Computed values

As3CoO9Rb in #1 was studied in PBE+U, where its V/N equals 16 Å^3/atom.

cubic GeTe was studied in GGA-PBE, where its V/N equals 27 Å^3/atom. In experiments on GeTe (Fm-3m), the volume is 26.81 Å³/atom (diffraction).

InSbSe2Te in R3m was studied in PET-OMat-S+D3(BJ) (machine-learned potential) (remark: without LO-TO splitting), where its highest-frequency Γ mode without LO–TO splitting equals 187 cm-1.

Within HSE06@PBE, Br2Cl4CsRbSn in #119 (shear strain of +4.5% between the [100] and [001] directions) is found to have a calculated VBM–CBM gap of 3.2 eV.

C3HfNbTa in #156 (-1% uniaxial deformation along [0001]) was studied in rev-vdW-DF2, where its density of states within about 0.2 eV of the Fermi energy equals 0.261 states/eV per atom, its strain energy equals 1.682 meV/atom and its uniaxial stress (+ tensile, − compressive) equals -4.745 GPa.

Within vdW-DF-cx, WS2 in P63/mmc (-1% biaxial strain in the (0001) plane) is found to have a calculated VBM–CBM gap of 0.9 eV. In experiments on unstrained WS2 (2H, P63/mmc), the band gap is 1.4 eV (bulk, indirect).

ordered CdS0.5Se0.5 in #156 (+1.5% [0001] uniaxial strain, lateral dimensions fixed) was studied in DFT-LDA (remark: without LO-TO splitting), where its highest-frequency Γ mode without LO–TO splitting equals 267 cm-1.

GaGe in #119 was studied in GGA-PBEsol, where its D_calc equals 6.469 g/cm3, its average nearest-neighbor distance ⟨dNN⟩ equals 2.651 Å, its lattice parameter a equals 5.115 Å, its c-axis length equals 2.793 Å and its average Ga-site bond length (6 nearest neighbors) equals 2.699 Å.

Within GGA-PBEsol, GeAs2S2Te2 in Imm2 (at 2 GPa) is found to have a calculated VBM–CBM gap of 0.0 eV.

AgCo5Cu2 in #6 (biaxial ε∥ = -0.8%, (100) plane) was studied in EAM (force field), where its strain energy equals 1.046 meV/atom and its average in-plane stress (tensile positive) equals -1.725 GPa.

Within GW (G₀W₀@PBE), AlGaIn2O6 in #146 is found to have a calculated VBM–CBM gap of 3.4 eV.

Within Stillinger-Weber (force field), Cd5HgS3Te3 in #156 is found to have an elastic stiffness constant C44 of 23.30 GPa, a Poisson's ratio νH in the Hill approximation of 0.291, a longitudinal sound speed in the polycrystalline material of 3.727 km s⁻¹, a transverse acoustic velocity vT in polycrystalline form of 2.023 km s⁻¹ and a Debye temperature (elastic) of 218.3 K.

Within rSCAN, ordered MoS0.5Se1.5 in #156 (biaxial ε∥ = -1%, (0001) plane) is found to have a directionally averaged hole effective mass (harmonic mean) of 0.964 m_e.

Ba3O9SrTa2 in #194 was studied in rSCAN, where its directionally averaged hole effective mass (harmonic mean) equals 2.593 m_e.

Ag2Cu2PF in P4mm (at 20 GPa) was studied in DFT-LDA, where its volume change equals -17.05 %.

Within r²SCAN, ordered PbSe0.4Te0.6 in #12 (biaxial ε∥ = -1%, (001) plane) is found to have an average electron effective mass of 0.15 m_e.

Within GGA-PBEsol, FeNa2O3 in #36 is found to have a V/N of 14 Å^3/atom.

Within PET-MAD-S 1.6 (machine-learned potential), Li2MgSn in #225 is found to have a lowest zone-center optical phonon frequency (negative if imaginary) of 142.0 cm-1.

ordered Zr0.5Ti0.5O2 in #119 ((001) plane strained biaxially by +2%, remaining dimensions unchanged) was studied in HSE, where its calculated VBM–CBM gap equals 3.7 eV. As measured, unstrained Zr0.5Ti0.5O2 (alloy, Pbcn) has a band gap of 3.65 eV (diffuse reflectance at room temperature).

Within GGA-PBEsol, La2PtSi6 in #38 (biaxial ε∥ = -1.6%, (001) plane) is found to have a V/N of 20 Å^3/atom.

Within GW (G₀W₀@PBE), HfS2Se2Sn in #156 (biaxial ε∥ = -1.5%, (0001) plane) is found to have a calculated VBM–CBM gap of 1.2 eV.

Mo2Te6W in #156 was studied in PBE0@PBE, where its calculated minimum direct band gap equals 2.172 eV.

CrPdOSe in Pm was studied in GGA-PBEsol (remark: doubtful: it includes the strain energy of another functional's geometry), where its formation enthalpy equals -0.7 eV atom⁻¹.

Within GGA-PBEsol, Al2O6SrTi in #123 (lattice parameters set to SrAl2HfO6 values) is found to have an average nearest-neighbor distance ⟨dNN⟩ of 1.970 Å and an average Ti-site bond length (12 nearest neighbors) of 2.482 Å.